Simulation summary

MnB4 (Pnnm, no. 58), +2.25% uniaxial strain along [100] by vdW-DF2 -> net magnetic moment 0.11 μB per atom
rutile TaO2 (P42/mnm, no. 136) by SevenNet-l3i5 (machine-learned potential) -> formation energy -2.57 eV per atom
CuMn4Hf5 (P4/mmm, no. 123), +1.2% uniaxial strain along [110] by SOGGA -> density of states within about 0.2 eV of the Fermi level 1.067 states/eV per atom, spin polarisation near the Fermi level -38.06 %, largest spin moment on one atom 0.928 μB
chloranil (C6Cl4O2), at 3 GPa by r2SCAN+D3(BJ) -> volume 14.4 Å³ per atom [experiment: C6Cl4O2 (P21/c) at ambient pressure: volume = 17.01 Å³/atom (100 K, diffraction)]
Co4NiVS8 (R3m) by DFT (PBEsol) -> density of states within about 0.4 eV of the Fermi level 0.515 states/eV per atom, spin polarisation near the Fermi level -6.22 %, largest spin moment on one atom 0.627 μB
Co6SiSb (P4/mmm, no. 123), -0.75% uniaxial strain along [001] by DFT (PBEsol) -> lattice constant a 3.566 Å, lattice constant c 6.975 Å, density 9.427 g/cm³, mean distance to the nearest neighbour 2.431 Å, shortest distance from Si to its first shell of neighbours 2.400 Å, longest distance from Si to its first shell of neighbours 2.521 Å
Sb2Ga2SSe5 (P-3m1, no. 164) by r2SCAN+D3(BJ) -> density 5.678 g/cm³, mean distance to the nearest neighbour 2.668 Å, lattice constant a 3.812 Å, mean distance from the Sb site to its 6 nearest neighbours 2.803 Å
SnAu2SbBi2 (Cm, no. 8), at 2 GPa by DFT (PBEsol) -> lattice constant a 8.049 Å, lattice constant b 4.700 Å, lattice constant c 8.805 Å, density 11.15 g/cm³, mean distance to the nearest neighbour 2.854 Å, shortest distance from Sn to its first shell of neighbours 2.812 Å
Pt2YGe2 (P4/nmm, no. 129), at 3 GPa by DFT (PBEsol) -> volume 17.7 Å³ per atom
beta′-ZnAg by r2SCAN meta-GGA -> volume 15.6 Å³ per atom [experiment: volume = 15.72 Å³/atom (diffraction)]
Sc4AsTeSeS (Imma), Imma order with 50% unlike pairs by MACE-MPA-0 (machine-learned potential) -> energy relative to the P2/m order -1.304 meV/atom
Co2Pt5Zr (I4/mmm, no. 139), spins ferromagnetic by DFT (PBEsol) -> volume 14.5 Å³ per atom
In2PAs (P4/mmm) by RPA@r2SCAN -> formation energy -0.06 eV per atom
Ag2TaHf5 (P-4m2, no. 115), -1.2% uniaxial strain along [001] by r2SCAN meta-GGA -> density of states within about 0.2 eV of the Fermi level 0.877 states/eV per atom, energy relative to the unstrained cell 2.117 meV/atom, uniaxial stress, positive in tension -2.860 GPa
In4CdLi3La4Mg4 (P-43m, no. 215) by GAM -> formation energy -0.21 eV per atom
Pd3Al5 (Pmmm) by DFT-LDA (remark: doubtful: it includes the strain energy of another functional's geometry) -> formation energy -0.62 eV per atom